Calculated properties

compound	space group	measured	theory	remark	result
CaPdSn	Pnma	-	r2SCAN	-	ρ 6.48 g/cc; signed distance to the hull of all other phases (positive above) -45 meV atom⁻¹; energy of cohesion 3.99 eV atom⁻¹; density of states at the Fermi level 0.37 per eV per atom
CaMgNiH₄	P2₁3	-	r²SCAN+rVV10	-	G 33 GPa; E-modulus 82 GPa
MgVO₃	P-1	-	PBE	-	largest atomic magnetic moment 0.74 μB; magnetic polarization J 0.23 T; magnitude of the spin polarization at the Fermi level 100 %; energetic preference for ferromagnetism over the lowest-lying alternative ordering 3 meV per magnetic atom
KFeCl₄ (potassium tetrachloroferrate(III))	I-4	-	r²SCAN+U	the magnetic order is undecided	magnetic moment 0.83 μB per atom
LiAlV4O6	P-31m	-	r²SCAN+U	-	magnetic moment 0.00 μB per atom
titanite-type CaSi₂O₅	-	CaSi2O5 (P-1): formation enthalpy -2483 kJ/mol (by high-temperature oxide melt calorimetry)	r2SCAN	-	E_f -3.12 eV atom⁻¹
Cs₂AgSnAs₂Cl	I-4m2	-	r2SCAN	-	ρ 5.11 g/cc; signed distance to the hull of all other phases (positive above) 80 meV atom⁻¹; energy of cohesion 2.89 eV atom⁻¹; density of states at the Fermi level 0.18 per eV per atom
SrLa₃MgNiO₈	Cm	-	r²SCAN+U	-	calculated minimum direct energy gap 1.75 eV